Sb2SSeTe in P21/m, (010) surface plane, 6.1 Å thick film; HSEsol (remark: doubtful: the cell's symmetry or starting geometry may have kept it from a lower structure); electron affinity 4.71 eV
wurtzite CdTe, (11-20) surface plane, 9.3 Å thick film; revPBE+D3(BJ) (remark: doubtful: it includes the strain energy of another functional's geometry); surface energy 0.39 J/m2
ordered Hg0.5Zn0.5Te in R3m; DFT (LDA); formation energy -0.26 eV/atom
Sn2Ge5Si5 in P3m1, neutral Ge vacancy (site 1 of 5), 36-atom cell; DFT-HSE06 (remark: doubtful: the step to a band edge, which was taken from another method's bands, may not hold here); theoretical gap between filled and empty levels 0.000 eV
Ag2NiSn in Pmn21; DFT-r2SCAN; density of states within about 0.2 eV of the Fermi level 0.431 states/eV per atom
stannite Cu2CdGeSe4 in I-42m, Co substituting for Cu, 1 in 8; DFT-PBEsol; lattice constant a 5.741 Å; lattice constant c 11.02 Å; mean distance from the doped site to its 4 nearest neighbours 2.331 Å; change in volume per atom -0.014 %
InGa2Al3Sb6 in P31m, (10-10) surface, 20.0 Å film; DFT-PBE; mean distance to the nearest neighbour 2.695 Å; distance between the film's outermost nuclei 18.57 Å; shortest distance between two atoms 2.638 Å
W4GaS8 in F-43m, (001) surface plane, 14.7 Å thick film; PW91; work function 4.70 eV
MoSeTe in P-3m1, sheet, layer count 3; rev-vdW-DF2 (remark: doubtful); ionization potential 4.42 eV
ordered AlAs0.125P0.875 in P3m1; PBE+D3(BJ); theoretical band gap 1.92 eV
Lu2AlGaO6 in R3; DFT-PBE; longitudinal speed of sound in a polycrystal 5.496 km/s; transverse speed of sound in a polycrystal 3.076 km/s; elastic Debye temperature 457.2 K
1T-SnSe2 in P-3m1, neutral Cu interstitial, 27-atom cell; r2SCAN+D3(BJ); largest shift of a host atom 0.258 Å
antiferrodistortive SrTiO3; AM05; theoretical band gap 1.82 eV [expt.: band gap 3.26 eV (perovskite, single crystal, 3 K, optical absorption)]
fcc Ni; DFT-PBEsol; magnetic moment 0.61 μB/atom [expt.: saturation moment per atom 0.6 μB (fcc)]
beta-Ga2O3 in C2/m, (100) surface plane, 6.1 Å thick film; HSE06@PBE; theoretical band gap 3.69 eV [expt.: bulk Ga2O3 (β, C2/m): optical gap 4.7 eV (single crystal, (100) face, UV transmission)]
Ta8NbWC10 in P2/m; DFT-r2SCAN; density 13.82 g/cm³; mean distance to the nearest neighbour 2.221 Å; lattice constant a 5.460 Å; lattice constant b 3.151 Å; lattice constant c 13.01 Å; β of the conventional cell 98.04 °